Calculated properties

ZrAg5 (P4/mmm) | DFT-r2SCAN | shear modulus G: 28.9 GPa | E: 79.2 GPa | Poisson coefficient: 0.37 | mass density: 9.64 g cm⁻³ | inverse volume compressibility: 102 GPa | A^U: 1.7
CsRe3S4Br2 (P21/c) | r2SCAN+rVV10 | cell volume per atom: 26 Å^3/atom; vs experiment: volume 26.49 Å³/atom (diffraction)
NbV4Ru5 (P4/mmm) | DFT-r2SCAN | bulk modulus K: 252 GPa
Cs3SrSn2Cl9 (P-3m1) | r2SCAN + spin-orbit coupling | spin splitting of the valence band: 0.00 meV | valence-band spin-splitting constant: 0.00 eV Å | conduction-band split-off energy: 0.45 eV | conduction-band spin splitting Δc: 0.00 meV | spin-splitting parameter α of the conduction band: 0.00 eV Å
HfP2Se6 (Fdd2) | r2SCAN+rVV10 | average Hf Bader charge: 2.08 e | average P Bader charge: 0.42 e | average Se Bader charge: -0.49 e
KHgBr2Cl (P21/m) | r2SCAN+rVV10 | shortest Hg–Cl distance: 2.39 Å | shortest Hg–Br distance: 2.52 Å | shortest K–Cl distance: 3.11 Å
LaRh2Sn4 (Pnma) | DFT-r2SCAN | shortest Rh–Sn distance: 2.70 Å | shortest La–Sn distance: 3.21 Å
PtSnS (Pca21) | DFT-r2SCAN | E(VB) − E(VB−1): 0.16 eV